DFT results

A (112)-oriented surface of orthorhombic Sc$_3$Ir$_4$Al (Pmmm) was studied in r2SCAN meta-GGA, where its work function equals 4.31 eV.
Within r2SCAN meta-GGA, a (111)-oriented surface of cubic MgWRu$_2$ (Fm-3m) is found to have a surface energy of 2.96 J/m2.
Ni2In-type CaF$_2$ was studied in r2SCAN meta-GGA, where its net magnetic moment equals 0.00 μB/atom.
Within HSE06+D3, rhombohedral CdGa$_4$Sb$_4$Te (R3m) is found to have a volume of 28.7 Å³/atom.
orthorhombic NaPt$_3$Si$_2$ (Imm2) (face: (0 1 0)) was studied in r2SCAN meta-GGA, where its surface energy of the lowest termination of (010) equals 0.75 J/m².
hexagonal CaAuAs (P6$_3$/mmc) was studied in r2SCAN meta-GGA, where its volume equals 22.4 Å³/atom.
cubic Pr$_7$ScNi$_8$Bi$_8$ (F-43m) was studied in HSE06 hybrid DFT, where its volume equals 23.7 Å³/atom.
orthorhombic Co$_2$NiGe$_2$ (Pmma) was studied in GGA-PBEsol, where its formation energy equals -0.32 eV/atom.
rhombohedral RbBiO$_3$ (R-3) was studied in r2SCAN meta-GGA, where its calculated band gap equals 1.69 eV.
ε-Ag$_2$V$_4$O$_{11}$ was studied in r²SCAN+rVV10, where its calculated band gap equals 0.74 eV. Experiment gives Ag2V4O11 (C2/m) a band gap of 2.1 eV (nanostructure, UV-vis absorption).
Within RPBE, a (112)-oriented surface of orthorhombic TiCo$_2$B$_4$ (Immm) (remark: on (112), next to B, Co and Ti) is found to have an energy of H2's fragments side by side in RPBE of -0.67 eV.
Within r2SCAN meta-GGA, triclinic Ba$_5$In$_5$O$_{12}$ (P-1) is found to have a net magnetic moment of 0.00 μB/atom.
monoclinic Ba$_2$LaTaO$_6$ (C2/m) was studied in HSE06 hybrid DFT, where its calculated band gap equals 5.11 eV.
Within r2SCAN meta-GGA, hexagonal Ti$_3$Ir$_2$In$_3$ (P-62m) is found to have a shear modulus of 74 GPa and a Young's modulus of 192 GPa.
cubic CuMg$_3$O$_4$ (Pm-3m) was studied in r2SCAN meta-GGA, where its volume equals 9.2 Å³/atom.
Within r2SCAN meta-GGA, the (21-30) surface of ZrTiAl (P63/mmc) is found to have a surface energy of 1.89 J/m2.
Within r2SCAN meta-GGA, a (301)-oriented surface of tetragonal ThPt$_2$Zn$_4$ (P4$_2$/mnm) is found to have a surface energy of 1.35 J/m2.
Within r2SCAN meta-GGA, orthorhombic Sc$_2$Pt$_3$Si$_2$ (Pbam) is found to have a density of 10.82 g/cm³, an energy above competing phases of -35 meV/atom, a cohesive energy of 6.19 eV/atom and a states at Fermi level of 0.17 per eV per atom.
triclinic Ag$_2$CuAsO$_4$ (P1) was studied in DD-r²SCANH with spin-orbit coupling, where its calculated band gap equals 1.25 eV.
monoclinic CuZnZrTe$_3$ (C2/m) was studied in r²SCAN+rVV10, where its formation energy equals -0.54 eV/atom.
Within r2SCAN meta-GGA, trigonal InSn$_2$Te$_3$ (P-3m1) is found to have a shear modulus of 21 GPa and a Young's modulus of 55 GPa.
orthorhombic Sc$_2$TiO$_5$ (Cmc2$_1$) (start: r²SCAN) was studied in GW (G0W0@r²SCAN), where its calculated band gap equals 5.53 eV.
orthorhombic K$_2$ZnSe$_2$ (Ibam) was studied in r²SCAN+rVV10, where its binding energy of a hydrogen-like donor equals 76.2 meV, its orbital radius of a hydrogen-like donor equals 12.9 Å and its static permittivity that screens a point charge equals 7.6.
Within HSE06+D3, ZnInAsTe (Cc) is found to have a net magnetic moment of 0.00 μB/atom.